Formula & Space group & System & Functional & Remark & Result & lab value \\
\hline
AgAl & P4/nmm & - & EAM (force field) & - & mean atomic volume 17.4 Å3/atom & AgAl (R-3m): volume = 17.18 Å³/atom (diffraction) \\
ordered TaW₀.₅Mo₀.₅C₂ & #156 & - & DFT (PBEsol) & without LO-TO splitting & highest-frequency Γ mode without LO–TO splitting 688 cm-1 & - \\
InIrY₂ & #123 & - & r2SCAN+rVV10+SOC & - & mean atomic volume 23.1 Å3/atom & - \\
Hf2TiSiO8 & Cmm2 & - & DFT (PBEsol) & - & formation energy per atom -3.14 eV atom⁻¹ & - \\
YLuLi₂Se₄ & #10 & - & DFT (PBEsol) & - & static dielectric constant 18.4 & - \\
VZrHfN₃ & #187 & - & HISS & - & computed electronic band gap 0.00 eV & - \\
Al₃Rh₂Nb & #123 & - & r2SCAN+rVV10+SOC & - & mean atomic volume 14.3 Å3/atom & - \\
ordered ScZn₀.₇₅Cd₀.₂₅Sn & #44 & - & vdW-DF-C09 & doubtful: it includes the strain energy of another functional's geometry & mixing energy relative to ScZnSn and ScCdSn in the P63/mmc structure 7.395 meV atom⁻¹ & - \\
HfLi₂Sr₂Se₅ & #12 & -1.5% (001) biaxial strain & hybrid DFT (HSE06) & - & computed smallest direct gap 1.798 eV; elastic strain energy 3.351 meV atom⁻¹; average in-plane stress (tensile positive) -1.488 GPa & - \\
Al₂CuCo & #67 & - & DFT (PBEsol) & - & lowest zone-centre optic mode frequency (negative when imaginary) 108.9 cm-1 & - \\
ordered GaP₀.₇₅As₀.₂₅ & #160 & - & TASK & - & computed smallest direct gap 2.191 eV & - \\
In₆NP₄As & #146 & -1% (0001) biaxial strain & DFT (PBEsol) & - & elastic strain energy 2.174 meV atom⁻¹; average in-plane stress (tensile positive) -1.484 GPa & - \\
FeLu₂KSe₆ & #148 & - & DFT (PBEsol) & without LO-TO splitting & highest-frequency Γ mode without LO–TO splitting 205 cm-1 & - \\
YCu2Sn & Fm-3m & - & DFT (r2SCAN) & - & DOS near EF (about ±0.2 eV) 0.256 states/eV per atom; mean carrier speed at the Fermi energy 9.631 10⁵ m/s; ħω_p (directional average) 5.872 eV; ρ × λ (directional average) 13.96 10⁻¹⁶ Ω m² & - \\
body-centered tetragonal indium & - & -1% axial strain in the [001] direction & BLYP & - & DOS near EF (about ±0.2 eV) 0.550 states/eV per atom; mean carrier speed at the Fermi energy 11.79 10⁵ m/s; ħω_p (directional average) 8.605 eV; in-plane Drude plasma frequency 8.579 eV; Drude plasma energy ħω_p along the c axis 8.657 eV; ρ × λ (directional average) 8.690 10⁻¹⁶ Ω m² & unstrained In (I4/mmm): plasma energy = 10.9 eV (unrestricted Drude plus two-Lorentz fit) \\
SrRuTeO6 & P312 & -2.4% uniaxial strain along [0001], other dimensions held & DFT (r2SCAN) & - & maximum local spin moment 1.296 μB; elastic strain energy 2.803 meV atom⁻¹; uniaxial stress (tension positive) -2.682 GPa & - \\
PbCs₂Cl₄Br₂ & #139 & lattice fixed to that of Cs₂GeCl₄Br₂ & PET-MAD-S 1.6 (machine-learned potential) & without LO-TO splitting & highest-frequency Γ mode without LO–TO splitting 259 cm-1 & - \\
LaSeCl & #216 & - & PBEsol+SOC & doubtful & electron effective mass 3.31 m0 & - \\
GaNiFeTa & #119 & - & DFT (PBEsol) & - & net magnetization 0.35 μB per atom & - \\
SbSeO & #139 & - & DFT (r2SCAN) & - & lowest zone-centre optic mode frequency (negative when imaginary) -113.6 cm-1 & - \\
PtZrS₂Te₂ & #156 & - & rVV10 & - & C44 7.16 GPa; νH 0.302 & - \\
MgTiN2 & Pmmn & - & RS-DDH & - & computed smallest direct gap 1.563 eV & - \\
VPb₂O₄ & #139 & - & DFT (PBEsol) & - & DOS near EF (about ±0.2 eV) 0.323 states/eV per atom; near-EF spin polarization 86.60 %; maximum local spin moment 0.775 μB & - \\
B19 VPt & Pmma & - & DFT (PBEsol) & without LO-TO splitting & highest-frequency Γ mode without LO–TO splitting 266 cm-1 & - \\